According to r²SCAN, lutetium scandate (LuScO3) (R3c, No. 161) (remark: doubtful: two programs disagree under PBEsol) has an electron band mass of 2.08 m_0.
According to r²SCAN, La2NiAl4Ge2 (I4/mmm) has an E_form of -0.67 eV/atom.
According to GGA-PBEsol, AgCo4 (I4/m, No. 87) (+3% biaxial strain in the (001) plane, other dimensions held) has a magnetization M of 1.35 μB per atom.
At the DFT-LDA level, Cd2Hg4S3Se3 (P3m1, No. 156) (+3.6% biaxial strain in the (0001) plane) (remark: doubtful: the gap is so narrow that the bands may be crossed or inverted) shows a calculated VBM–CBM gap of 0.04 eV.
At the HSE level, ordered CdSe0.75Te0.25 (R3m, No. 160) shows a calculated VBM–CBM gap of 0.92 eV.
At the r²SCAN level, HfSi6C7 (Imm2, No. 44) shows an electron band mass of 0.39 m_0.
At the SOGGA11 level, Mo4W5 (C2/m, No. 12) shows a calculated VBM–CBM gap of 0.00 eV.
According to MACE-MPA-0 (machine-learned potential), AlB2-type manganese diboride (remark: not the ground state; doubtful: it relaxed to a cell whose proportions differ from the given one's by over 8%) has a Voigt–Reuss–Hill shear modulus of 169.8 GPa, an aggregate Young's modulus Y (VRH) of 414.4 GPa, an elastic constant C11 of 567.4 GPa, an elastic constant C12 of 188.8 GPa, an elastic constant C13 of 147.9 GPa and an elastic constant C33 of 275.8 GPa.
At the HSE level, Sc4IrAg2Zn (R-3m, No. 166) (at 12 GPa) shows a volume per atom of 17.1 A^3/atom.
According to AM05, Mn3ZnC2 (P63/mmc, No. 194) (spins alternating (11-20) planes) has a magnetization M of 0.00 μB per atom.
In experiments on PdCu3 (Pm-3m), the volume is 12.56 Å³/atom (diffraction). At the OFR2 level, Cu3Au-type PdCu3 shows a volume per atom of 12.2 A^3/atom.
At the r²SCAN level, Ba4Ga (I4/m) shows a bulk modulus of 11 GPa.
According to SevenNet-l3i5 (machine-learned potential), Y2PtZn (P4/mmm) (remark: without LO-TO splitting) has an ω_max(Γ) of 175 cm-1.
According to r²SCAN+SOC, CaPb3Ge2O8 (C2, No. 5) has an electron band mass of 1.25 m_0.
At the GGA-PBEsol level, LiMgBN2 (I-4m2) shows a reciprocal of the direction-averaged inverse hole effective mass of 1.162 m_0, a Voigt–Reuss–Hill shear modulus of 23.78 GPa, an aggregate Young's modulus Y (VRH) of 65.14 GPa, an elastic constant C11 of 115.1 GPa and an elastic constant C12 of 53.56 GPa.
According to r²SCAN+rVV10, Sr2Co2In (Immm, No. 71) (spins ferromagnetic) has a density of states within about 0.4 eV of the Fermi energy of 0.611 states/eV per atom, a spin polarization around the Fermi energy of -26.75 % and a max. atomic spin moment ms of 1.916 μB.